Computed values

## rhombohedral lanthanum oxyfluoride (#166)
rev-vdW-DF2 results
calculated bandgap energy: 4.3 eV

## Na2BeGeP2 (P3m1)
HSE06 hybrid DFT results
volume: 20 Å³/atom

## LiTiCoSn (F-43m)
DFT (PBEsol) results
lowest q = 0 optical phonon frequency ν_opt (minus sign if imaginary): 209.8 cm-1
mean high-frequency relative permittivity: 22.91
isotropically averaged refractive index n(λ → ∞): 4.786
optical anisotropy Δn (ne − no): 0.000

## silicon carbide (#156)
DFT (PBEsol) results
volume: 10 Å³/atom
lab value: SiC (R3m): volume = 10.35 Å³/atom (diffraction)

## La₃Ni₂N₃P₂ (#139)
MACE-MPA-0 (machine-learned potential) results
volume: 16 Å³/atom

## ordered Li₀.₅Na₀.₅AlSe₂ (#42)
HSE06 hybrid DFT results
volume: 25 Å³/atom

## Ta2W4C3N3 (P3m1)
DFT (PBEsol) results
bulk modulus B: 381 GPa

## C₅H₆N₂S₅ (#2)
PBEsol+D3 results
remark: doubtful: it includes the strain energy of another functional's geometry
formation energy from the elements: -0.1 eV per atom